crystal	symmetry	case	experimental value	method	remark	result
Sn3PtS8	P-3m1	-	-	r²SCAN+D3(BJ)	doubtful	volume 21.8 Å³ per atom
BaCdZn2	R3m	-	-	PET-MAD-S 1.6 (machine-learned potential)	-	energy of formation -0.22 eV per atom
Mo3NbSe8	P-6m2	-	-	MS-PBEl	doubtful: it includes the strain energy of another functional's geometry	energy of formation -0.65 eV per atom
3R-Lu2CCl2	-	at a pressure of 3 GPa	-	TASK	-	mean electron mass 0.52 electron masses
rutile TaO2	-	-	-	v2-sregTM	-	density of states within about 0.2 eV of the Fermi level 0.377 states/eV per atom
CdHg7S5Se3	P3m1	-	-	hybrid DFT (HSE06)	doubtful: it includes the strain energy of another functional's geometry	energy of formation -0.31 eV per atom
Ga2Te5	I4/m	+1.12% [001]/[100] shear strain	Ga2Te5 (I4/m): smallest direct gap = 1.36 eV (film, optical absorption corrected for scattering)	hybrid DFT (HSE06)	-	calculated band gap 1.62 eV
MoP2	C2/m	-1.2% uniaxial deformation along [001]	unstrained MoP2 (orthorhombic Cmc21): band gap = 0 eV (metallic, no gap)	hybrid DFT (HSE06)	-	calculated band gap 0.00 eV
BaSrYFeO6	F-43m	-	-	MACE-MPA-0 (machine-learned potential)	without LO-TO splitting	top optical phonon 598 cm⁻¹
rhombohedral LaCuO3	-	-	-	LAK	-	density of states within about 0.4 eV of the Fermi level 0.239 states/eV per atom
CuAuNiSn2	P3m1	-	-	DFT-PBEsol	-	energy of formation -0.13 eV per atom
hexagonal Laves phase YOs2	-	-	-	DFT (LDA)	-	density of states within about 0.4 eV of the Fermi level 0.940 states/eV per atom
IrCo4Ni	P3m1	-	-	MS-PBEl	-	density of states within about 0.2 eV of the Fermi level 0.922 states/eV per atom; spin polarisation near the Fermi level -42.40 %; largest spin moment on one atom 1.912 μB
ferroelectric LiNbO3	-	-	smallest direct gap = 4.0 eV (single crystal, 298 K, direct transition)	hybrid DFT (HSE06)	-	calculated smallest direct gap 5.153 eV
CBr2Se4	Pna21	-	-	TASK	-	calculated band gap 2.11 eV
FeCo2Pt3	Cm	-	-	MACE-MPA-0 (machine-learned potential)	doubtful	volume 13.8 Å³ per atom
Mo2IrAg2Pt3	Pmm2	-1% uniaxial deformation along [001]	-	DFT (LDA)	-	density of states within about 0.2 eV of the Fermi level 0.947 states/eV per atom
Ca2YS3	P-3m1	-	-	r²SCAN+D3(BJ)-ATM	-	volume 21.9 Å³ per atom
Si3H12AlN	R3m	-	-	r²SCAN+rVV10	-	volume 11.5 Å³ per atom
Lu3PdNi2	P4/mmm	under biaxial strain of -1% in the (100) plane	-	hybrid DFT (HSE06)	-	volume 18.6 Å³ per atom
Hf2TiO5	Cmc21	at a pressure of 2 GPa	-	PBEsol+DMFT	-	largest lasting moment of a d shell in the paramagnet 1.875 μB; largest instantaneous moment of a d shell 2.030 μB
ZrCu8	I4/mmm	-	-	SevenNet-l3i5 (machine-learned potential)	-	shear modulus (Hill average) 28.27 GPa; Young's modulus (Hill average) 78.34 GPa; elastic constant C11 144.4 GPa; elastic constant C12 84.03 GPa; elastic constant C13 107.9 GPa; elastic constant C33 144.9 GPa
Pt4Ag3	R3	-	-	HSE12s	-	density of states within about 0.2 eV of the Fermi level 0.408 states/eV per atom
NbCu3Al2	P63/mmc	-	-	DFT-PBEsol	-	volume 13.6 Å³ per atom
FeNi5Al2	I4/mmm	-	-	DFT (r2SCAN)	-	density of states within about 0.2 eV of the Fermi level 0.494 states/eV per atom; spin polarisation near the Fermi level -51.96 %; largest spin moment on one atom 2.818 μB
AuCuO	P21/m	-1% biaxial strain in the (100) plane	-	hybrid DFT (HSE06)	-	lattice constant a 4.646 Å; lattice constant b 6.352 Å; lattice constant c 6.238 Å; density 9.986 g/cm³; mean distance to the nearest neighbour 1.926 Å; shortest distance from O to its first shell of neighbours 1.860 Å
Ba2Pt4Sn3Bi	P-4m2	-	-	MS1	-	energy of formation -0.80 eV per atom
Ni3PtPd3Al	C2/c	-	-	DFT (r2SCAN)	doubtful	volume 13.2 Å³ per atom
C2H4S2	Pna21	at a pressure of 4.5 GPa	-	rVV10	-	calculated smallest direct gap 1.874 eV
NaMnVF6	P312	-	-	MACE-MPA-0 (machine-learned potential)	-	lowest optical phonon at the zone centre (negative if imaginary) 101.0 cm⁻¹
MnPd2Li	Fm-3m	-	-	TM	-	calculated band gap 0.00 eV
LuFeNS	P4/mmm	-	-	OFR2	not the ground state	net moment 0.81 μB per atom